Simulation summary

compound	space group	functional	remark	result	experiment
tetragonal Ir4Mn5PdRh	P4/nmm	r²SCAN	-	largest atom-resolved magnetic moment 3.83 Bohr magnetons; magnetization 0.00 T; magnitude of the spin polarization at the Fermi level 0.00 %; energy advantage of parallel spin alignment over the best alternative arrangement -190 meV per magnetic atom	-
orthorhombic NiO3Th	Pnma	r2SCAN+U	-	largest atom-resolved magnetic moment 1.65 Bohr magnetons; magnetization 0.00 T; energy advantage of parallel spin alignment over the best alternative arrangement -62 meV per magnetic atom	-
tetragonal CoReSi2Y	P4/nmm	r²SCAN	-	largest atom-resolved magnetic moment 0.64 Bohr magnetons; magnetization 0.00 T; magnitude of the spin polarization at the Fermi level 0.00 %; energy advantage of parallel spin alignment over the best alternative arrangement -12 meV per magnetic atom	-
monoclinic O28Ta3TcThY11	P2	r²SCAN	-	largest atom-resolved magnetic moment 1.74 Bohr magnetons; energy advantage of parallel spin alignment over the best alternative arrangement -2 meV per magnetic atom	-
tetragonal FeIr2MnOs	I4mm	r²SCAN	-	largest atom-resolved magnetic moment 3.52 Bohr magnetons; magnetization 0.00 T; magnitude of the spin polarization at the Fermi level 0.00 %; energy advantage of parallel spin alignment over the best alternative arrangement -220 meV per magnetic atom	-
Fe15O16	P-1	r2SCAN+U+rVV10	-	largest atom-resolved magnetic moment 3.62 Bohr magnetons; magnetization 0.00 T; energy advantage of parallel spin alignment over the best alternative arrangement -77 meV per magnetic atom	-
orthorhombic C2CrU	Pnma	r²SCAN	-	largest atom-resolved magnetic moment 1.49 Bohr magnetons; magnetization 0.00 T; magnitude of the spin polarization at the Fermi level 0.00 %; energy advantage of parallel spin alignment over the best alternative arrangement -55 meV per magnetic atom	-
orthorhombic AlCo6Fe5	Immm	r²SCAN	-	largest atom-resolved magnetic moment 3.10 Bohr magnetons; magnetization 2.11 T; magnitude of the spin polarization at the Fermi level 48 %; energy advantage of parallel spin alignment over the best alternative arrangement 194 meV per magnetic atom	-
cubic Co2GaHf	Fm-3m	r²SCAN	-	largest atom-resolved magnetic moment 1.21 Bohr magnetons; magnetization 0.00 T; magnitude of the spin polarization at the Fermi level 0.00 %; energy advantage of parallel spin alignment over the best alternative arrangement -54 meV per magnetic atom	saturation moment per atom = 0.15 μB
hexagonal Ca3Mo6Na7O25	P-6	r2SCAN+U	the magnetic order is undecided	largest atom-resolved magnetic moment 0.90 Bohr magnetons; magnetization 0.02 T; energy advantage of parallel spin alignment over the best alternative arrangement 0.0 meV per magnetic atom	-
rhombohedral Mn2O6ScTa	R3	r2SCAN+U	-	largest atom-resolved magnetic moment 4.19 Bohr magnetons; magnetization 0.00 T; energy advantage of parallel spin alignment over the best alternative arrangement -24 meV per magnetic atom	-
trigonal MgMnO6Te	P312	r2SCAN+U	-	largest atom-resolved magnetic moment 2.59 Bohr magnetons; magnetization 0.00 T; energy advantage of parallel spin alignment over the best alternative arrangement -3 meV per magnetic atom	-
Ag8Mn7PoF48	P1	r²SCAN	-	largest atom-resolved magnetic moment 2.40 Bohr magnetons; magnetization 0.00 T	-
rhombohedral Co2O6Ru	R-3	r2SCAN+rVV10	the magnetic order is undecided	largest atom-resolved magnetic moment 1.47 Bohr magnetons; magnetization 0.00 T; energy advantage of parallel spin alignment over the best alternative arrangement -6 meV per magnetic atom	-
tetragonal ScSiTi	P4/nmm	r²SCAN	the magnetic order is undecided	largest atom-resolved magnetic moment 0.61 Bohr magnetons; magnetization 0.11 T; magnitude of the spin polarization at the Fermi level 39 %; energy advantage of parallel spin alignment over the best alternative arrangement 0.8 meV per magnetic atom	-
orthorhombic Hf2KSe4	Cmcm	r2SCAN+rVV10	-	largest atom-resolved magnetic moment 0.12 Bohr magnetons; magnetization 0.03 T; magnitude of the spin polarization at the Fermi level 57 %	-
tetragonal Fe2Hg3Mn2Rh5	I-4m2	r²SCAN	the magnetic order is undecided	largest atom-resolved magnetic moment 3.78 Bohr magnetons; magnetization 0.00 T; magnitude of the spin polarization at the Fermi level 0.00 %; energy advantage of parallel spin alignment over the best alternative arrangement -1 meV per magnetic atom	-
rhombohedral As2Co5Ga4	R-3m	r²SCAN	-	largest atom-resolved magnetic moment 0.88 Bohr magnetons; magnetization 0.00 T; magnitude of the spin polarization at the Fermi level 0.00 %; energy advantage of parallel spin alignment over the best alternative arrangement -4 meV per magnetic atom	-
PbCoMnF6	R3	HSE06	-	largest atom-resolved magnetic moment 4.23 Bohr magnetons; magnetization 0.17 T; energy advantage of parallel spin alignment over the best alternative arrangement -33 meV per magnetic atom	-
monoclinic Ir2La5O12	C2/m	r²SCAN	-	largest atom-resolved magnetic moment 0.60 Bohr magnetons; magnetization 0.00 T; energy advantage of parallel spin alignment over the best alternative arrangement -31 meV per magnetic atom	-
triclinic Mg17Ni18O36Rh	P-1	r2SCAN+U	-	largest atom-resolved magnetic moment 1.65 Bohr magnetons; magnetization 0.00 T	-
Nb3S4	Pnnm	r2SCAN+rVV10	-	largest atom-resolved magnetic moment 0.80 Bohr magnetons; magnetization 0.00 T; magnitude of the spin polarization at the Fermi level 0.00 %; energy advantage of parallel spin alignment over the best alternative arrangement -53 meV per magnetic atom	-
alpha-Cu3O8V2	-	r2SCAN+U	-	largest atom-resolved magnetic moment 0.72 Bohr magnetons; magnetization 0.00 T; energy advantage of parallel spin alignment over the best alternative arrangement -5 meV per magnetic atom	-
trigonal InO48RuSn16Zr6	P-31m	r²SCAN	the magnetic order is undecided	largest atom-resolved magnetic moment 1.57 Bohr magnetons; magnetization 0.04 T; energy advantage of parallel spin alignment over the best alternative arrangement 0.0 meV per magnetic atom	-
NaMn5Ir4As	P4/nmm	r²SCAN	the magnetic order is undecided	largest atom-resolved magnetic moment 3.95 Bohr magnetons; magnetization 0.05 T; magnitude of the spin polarization at the Fermi level 31 %; energy advantage of parallel spin alignment over the best alternative arrangement -291 meV per magnetic atom	-
rhombohedral AlNi2O6Ta	R3	r2SCAN+U	-	largest atom-resolved magnetic moment 1.71 Bohr magnetons; magnetization 0.00 T; energy advantage of parallel spin alignment over the best alternative arrangement -3 meV per magnetic atom	-
Ti2MoSi	F-43m	r²SCAN	-	largest atom-resolved magnetic moment 0.46 Bohr magnetons; magnetization 0.04 T; magnitude of the spin polarization at the Fermi level 20 %	-
tetragonal CoGa6K	P4/mmm	r2SCAN+rVV10	-	largest atom-resolved magnetic moment 1.35 Bohr magnetons; magnetization 0.00 T; magnitude of the spin polarization at the Fermi level 0.00 %; energy advantage of parallel spin alignment over the best alternative arrangement -63 meV per magnetic atom	-
MgCrVO4	Imma	r²SCAN	-	largest atom-resolved magnetic moment 2.40 Bohr magnetons; magnetization 0.16 T; energy advantage of parallel spin alignment over the best alternative arrangement -51 meV per magnetic atom	-
monoclinic Bi11GdGe12Te36	C2	r2SCAN+rVV10	the magnetic order is undecided	largest atom-resolved magnetic moment 7.05 Bohr magnetons; magnetization 0.04 T; energy advantage of parallel spin alignment over the best alternative arrangement 0.0 meV per magnetic atom	-
Zr4Fe6CoAl	P-3m1	r²SCAN	-	largest atom-resolved magnetic moment 2.50 Bohr magnetons; magnetization 0.00 T; magnitude of the spin polarization at the Fermi level 0.00 %; energy advantage of parallel spin alignment over the best alternative arrangement -10 meV per magnetic atom	-
CuZrTiO5	P212121	r2SCAN+U+rVV10	-	largest atom-resolved magnetic moment 0.69 Bohr magnetons; magnetization 0.00 T; energy advantage of parallel spin alignment over the best alternative arrangement -13 meV per magnetic atom	-